Simulation summary

| Formula | Symmetry | Case | Functional | Remark | Result | experimental value |
|---|---|---|---|---|---|---|
| MnO | R-3m | O-site F, 1-in-16 doping, with +4.5% equibiaxial strain parallel to (0001) | PBE | - | calculated largest energy gap near the Fermi level 0.534 eV; calculated E_gap (HOMO-LUMO) 0.000 eV | undoped MnO (Fm-3m): band gap 3.7 eV |
| Cu₃Sn | P6₃/mmc | (0001)-oriented surface, film thickness 6.4 Å | MS2 | doubtful: it includes the strain energy of another functional's geometry | E_surf 1.3 J/m2 | - |
| Sn4Se3S5 | Cm | - | PBE+D3(BJ) | - | electron band mass 0.48 m_0 | - |
| Ga₂AlAsSb₂ | Imm2 | (100)-oriented surface, film thickness 8.6 Å | HSE06@PBE | - | calculated minimum direct band gap 1.039 eV | - |
| In4GaAs2Sb3 | R3m | - | PET-OMat-S (machine-learned potential) | - | mean atomic volume 33 Å3/atom | - |
| 1T-ZrTe₂ | - | Te-site Sb, sublattice concentration 1/18 | PBE+D3(BJ) | - | substitution energy 1.2 eV | - |
| MgCuZnO₃ | P3m1 | (11-20)-oriented surface, film thickness 9.6 Å | PBEsol | - | calculated band gap E_g 0.0 eV | - |
| BiSbSe₃ | - | neutral Sb monovacancy in a sheet, 35-atom supercell | PBEsol | - | electron work function 5.7 eV | - |
| P-AuBr | - | ultrathin sheet, 4 layers thick | revTPSS | - | electron affinity χ 3.6 eV | - |
| K5AuAs2 | P63/mmc | - | PBEsol | - | lattice parameter along the a axis 5.685 Å; lattice parameter c 19.16 Å | a = 5.73, c = 19.216 Å (single crystal, single-crystal X-ray diffraction) |
| Na₅C₃N₆ | Im-3m | neutral N monovacancy, 28-atom supercell | r2SCAN | doubtful: the average over energy may be far from the value at the Fermi level itself, and can even change the other way | density of states within about 0.4 eV of the Fermi energy 0.212 states/eV per atom | - |
| zincblende Sn₀.₅Ge₀.₅ | - | Sn-site Al, sublattice concentration 1/16 | SevenNet-l3i5 (machine-learned potential) | - | substitution energy -0.3 eV | - |
| CuInAl | - | thin (110)-oriented layer, approximately 9 Å thick, with Tl on the outermost In sites | r2SCAN+D3(BJ) | - | calculated band gap E_g 0.0 eV | - |
| In₅GaP₆ | P31m | (10-10)-oriented surface, film thickness 6.2 Å | PBE | - | E_surf 0.6 J/m2 | - |
| NiH | - | thin (001)-oriented layer, approximately 7 Å thick, with Co on the outermost Ni sites | AM05 | - | electron work function 4.8 eV | - |
| SnGeBiSb3Se8 | - | sheet | LDA | - | E_mix (reference: SnGeBi₄Se₈ and SnGeSb₄Se₈ sheets of the same type) 2.032 meV/atom | - |
| B3 AlP | - | neutral Al monovacancy, 54-atom cell, P-rich growth conditions | PBEsol | doubtful | E_f 3.8 eV | - |
| In2NP | P3m1 | (11-20) surface, 9.5 Å film | WC | - | ionization potential (IP) 5.0 eV | - |
| Y₂O₃ | Pbcn | (010)-oriented surface, film thickness 8.7 Å | LDA | doubtful: it includes the strain energy of another functional's geometry | E_surf 1.7 J/m2 | Y2O3 (cubic, Ia-3): mean surface energy 1.66 J/m² (surface enthalpy) |
| Ta2WMo2 | C2/m | - | PBE | - | lattice parameter along the a axis 13.21 Å; lattice constant b 4.526 Å; lattice parameter c 2.816 Å; calculated density 14.70 g/cm3; average nearest-neighbor distance 2.759 Å; β (conventional cell) 98.21 deg | - |
| ordered Mg₀.₂₅Cd₀.₂₅Zn₀.₅O | Amm2 | (010)-oriented surface, film thickness 4.0 Å | PBE | - | electron work function 5.6 eV | - |
| InGa2P3 | I-4m2 | (100) surface, 5.9 Å film | HSE06@PBE | - | calculated band gap E_g 0.9 eV | - |
| ScTaC₂ | P6₃/mmc | - | PBEsol | - | lattice parameter along the a axis 3.201 Å; lattice parameter c 10.31 Å | - |
| MgHfZrO₅ | Amm2 | - | PBEsol | - | calculated band gap E_g 4.5 eV | - |